{"compound": "chalcopyrite ZnSnP2", "space_group": "I-42d", "method": "r2SCAN+rVV10", "density [g/cm³]": 4.57, "energy above competing phases [meV/atom]": -32, "cohesive energy [eV/atom]": 3.33, "experimental value": "density 4.53 g/cm³ (chalcopyrite, from lattice constants)"}
{"compound": "Pt3PdS4", "space_group": "Fmmm", "system": "temperature: 300", "method": "Boltzmann equation in PET-MAD, on a structure that the potential relaxed and DFT didn't", "mean lattice thermal conductivity at 300 K by the Boltzmann equation in a learned potential [W/(m K)]": 39.75, "lattice thermal conductivity in its best direction at 300 K by the Boltzmann equation in a learned potential [W/(m K)]": 49.01, "lattice thermal conductivity in its worst direction at 300 K by the Boltzmann equation in a learned potential [W/(m K)]": 34.06, "ratio of the best direction's lattice thermal conductivity to the worst's at 300 K by the Boltzmann equation in a learned potential": 1.44, "mean lattice thermal conductivity with one isotope of each element at 300 K by the Boltzmann equation in a learned potential [W/(m K)]": 41.56, "mean width of the phonons, as a share of their frequency, at 300 K by the Boltzmann equation in a learned potential [%]": 0.3}
{"compound": "ScPdGa", "space_group": "Pnma", "method": "r2SCAN meta-GGA", "density [g/cm³]": 7.10, "energy above competing phases [meV/atom]": -45, "cohesive energy [eV/atom]": 4.55, "states at Fermi level [per eV per atom]": 0.45}
{"compound": "Cu3AsS4", "space_group": "Pmn21", "method": "HSE06 hybrid DFT", "volume [Å³ per atom]": 18.5, "experimental value": "volume 18.37 Å³/atom (diffraction)"}
{"compound": "Pb4AsSe3", "space_group": "R-3m", "method": "r2SCAN meta-GGA", "logarithmic mean energy of the phonons that couple in r2SCAN [meV]": 7.8, "London penetration depth without defects in r2SCAN [nm]": 95, "coherence length without defects in r2SCAN [nm]": 59, "spread of the superconducting gap over the Fermi surface in r2SCAN [%]": 43, "product of λ and the phonons' mean square energy in r2SCAN [meV²]": 87}
{"compound": "ZnAg2Cl6", "space_group": "C222", "method": "r2SCAN+rVV10, from the optical spectrum", "plasma energy of the free electrons [eV]": 2.68}
{"compound": "Mo3Ga4Zn4O16", "space_group": "P63mc", "method": "r2SCAN with independent particles and HSE06's gap, where absorption reaches 1 per μm", "photon energy at which absorption reaches 1 per μm [eV]": 3.04}
{"compound": "Nb8Pd", "space_group": "Fmmm", "method": "r2SCAN+rVV10, from the Fermi surface", "mean plasma frequency [eV]": 6.23}
{"compound": "Sb2O6Te", "space_group": "P21", "method": "HSE06 hybrid DFT", "calculated band gap [eV]": 3.51}
{"compound": "TiHf2CS2", "space_group": "R-3m", "method": "r2SCAN meta-GGA", "volume [Å³ per atom]": 14.9}
{"compound": "Al3Hf2", "space_group": "Fdd2", "method": "r2SCAN meta-GGA", "share of sunlight that a flat surface absorbs [%]": 46, "plasmonic quality −ε1/ε2 at 800 nm": 0.00, "reflectance at 800 nm [%]": 54, "transmittance of daylight through a film 10 nm thick [%]": 22}
{"compound": "NaSbO3", "space_group": "P2/m", "method": "r2SCAN meta-GGA", "density [g/cm³]": 5.06, "energy above competing phases [meV/atom]": 183, "experimental value": "NaSbO3 (brizziite, R-3): density 4.95 g/cm³ (calculated from X-ray cell)"}
{"compound": "In2GeS2", "space_group": "R-3m", "method": "r2SCAN+rVV10", "formation energy [eV per atom]": -0.55}
{"compound": "TaSr2SbO6", "space_group": "C2/m", "method": "r2SCAN meta-GGA", "volume [Å³ per atom]": 14.3}
{"compound": "Li5RuRhSi3", "space_group": "I-4m2", "method": "DFT (PBE)", "volume [Å³ per atom]": 16.0}
{"compound": "Ga2AlAs3O12", "space_group": "C2", "method": "HSE06 hybrid DFT", "density [g/cm³]": 3.20, "energy above competing phases [meV/atom]": 0}